- tetragonal CdSn3O4 in I4mm, at 6 GPa: rVV10 volume 15.9 Å³ per atom
- tetragonal Ba2IrO4 in I4/mmm, +1% biaxial strain in the (001) plane: r²SCAN volume 15.6 Å³ per atom
- MgCd3SeTe3 in Cm: r2SCAN+D4 calculated smallest direct gap 1.251 eV
- tetragonal TaMnPt2 in I4/mmm: BEEF-vdW volume 15.5 Å³ per atom
- tetragonal Y6Fe4AgAu in I4/mmm: MACE-MPA-0 (machine-learned potential) formation energy -0.07 eV per atom
- cubic BeCu3O4 in P-43m: N12 (remark: doubtful: the cell is unstable against strain in DFT) longitudinal speed of sound in a polycrystal 6.569 km/s, transverse speed of sound in a polycrystal 3.079 km/s, elastic Debye temperature 481.8 K
- cubic MgPt2Ga in Fm-3m: PET-OMat-S (machine-learned potential) formation energy -0.70 eV per atom
- tetragonal Mo2FePt9 in P4/mmm: HSE06 calculated band gap 0.00 eV
- Cu3PtZn in C2/c: GGA-PBEsol lowest optical phonon at the zone centre (negative if imaginary) 53.90 cm⁻¹
- trigonal Sn2VMo2Se10 in P-3m1, on the lattice of Sn2VMo2S10: rVV10 magnetic moment 0.07 μB per atom
- orthorhombic Ti4Ag3Au5 in Imm2: r²SCAN lattice constant a 4.332 Å, lattice constant b 4.335 Å, lattice constant c 22.06 Å, density 12.03 g/cm³, mean distance to the nearest neighbour 2.792 Å
- 15R-zinc sulphide: MACE-MPA-0 (machine-learned potential) volume 20.3 Å³ per atom; vs measured: volume 19.85 Å³/atom (15-layer polytype, diffraction)
- cubic EuRh2 in Fd-3m: GGA-PBEsol volume 17.6 Å³ per atom; vs measured: volume 17.73 Å³/atom (diffraction)
- triclinic C22H12N2O2S in P-1, at 1.5 GPa: r2SCAN+D3(BJ) lowest optical phonon at the zone centre (negative if imaginary) 45.57 cm⁻¹
- PdCu8 in I4/mmm, +2.4% uniaxial strain along [001]: r²SCAN energy relative to the unstrained cell 1.595 meV/atom, uniaxial stress, positive in tension 2.220 GPa
- InGa5P2As4 in Pm: HSE06 calculated smallest direct gap 1.298 eV, hole mass (harmonic mean over directions) 0.172 m_e
- BaBi2O4 in R-3m: vdW-DF2 bulk modulus 60 GPa
- orthorhombic BaCuZn2 in Cmcm: r²SCAN lattice constant a 4.120 Å, lattice constant b 11.76 Å, lattice constant c 7.507 Å, density 6.058 g/cm³, mean distance to the nearest neighbour 2.677 Å, shortest distance from Zn to its first shell of neighbours 2.516 Å
- triclinic CuAg3Zn2Si2S8 in P1, -1% uniaxial strain along [010]: r²SCAN longest distance from S to its first shell of neighbours 2.563 Å, mean transverse strain 0.339 %
- monoclinic Mg4CdHgZn2Se8 in Pm: HSE06 calculated smallest direct gap 1.854 eV
- tetragonal NpRh2Ge2 in I4/mmm: r2SCAN+SOC magnetic moment 0.83 μB per atom
- rhombohedral Rh4Sb4SeS3 in R3, +1.5% biaxial strain in the (0001) plane: SCAN0 calculated band gap 2.24 eV
- cubic NaCaAs in F-43m: r²SCAN calculated smallest direct gap 2.240 eV
- cubic WRu in Pm-3m: HSE06 density of states within about 0.2 eV of the Fermi level 0.786 states/eV per atom, spin polarisation near the Fermi level 40.72 %, largest spin moment on one atom 0.958 μB
- rhombohedral KLaSSe in R3m: GGA-PBEsol lattice constant a 4.311 Å, lattice constant c 22.16 Å, density 4.037 g/cm³, mean distance to the nearest neighbour 3.007 Å
- orthorhombic OsCl4 (osmium tetrachloride) in Cmmm, +2% biaxial strain in the (001) plane: PET-OMat-S+D3(BJ) (machine-learned potential) energy relative to the unstrained cell 0.571 meV/atom, mean in-plane stress, positive in tension 0.259 GPa
- cubic Pb2CoSbO6 in Fm-3m: M06-SX largest spin moment on one atom 3.211 μB
- hexagonal CdTe (cadmium telluride) in P63/mmc, at 4 GPa: AM05 volume 31.1 Å³ per atom; vs measured: CdTe (F-43m) at ambient pressure: volume 34.01 Å³/atom (diffraction)
- tetragonal HfZr2Zn3 in I4/mmm: GGA-PBEsol (remark: doubtful: the average over energy may be far from the value at the Fermi level itself, and can even change the other way) density of states within about 0.4 eV of the Fermi level 0.474 states/eV per atom
- monoclinic V5Pt in C2/m: r²SCAN volume 13.4 Å³ per atom
- triclinic C27H20OSe2 in P-1: HSE06+D3 electron effective mass 3.76 electron masses
- tetragonal ZrHg2Sb in I-4m2: LDA volume 21.1 Å³ per atom